Cd3Zn3Te4Se2 [Cm]; GW (G₀W₀@PBE); calculated band gap: 1.0 eV
Se [Pm-3m], (111) surface, 9.7 Å film; vdW-DF3-opt1; calculated band gap: 0.0 eV; vs measured: bulk Se (P3121): band gap 1.85 eV